{"formula": "FeB-type HfSi", "sg": "Pnma", "case": "+1.5% biaxial strain in the (001) plane", "xc": "SevenNet-0 (machine-learned potential)", "volume [Å³ per atom]": 17.5, "measured": "unstrained HfSi (Pnma): volume = 16.97 Å³/atom (diffraction)"}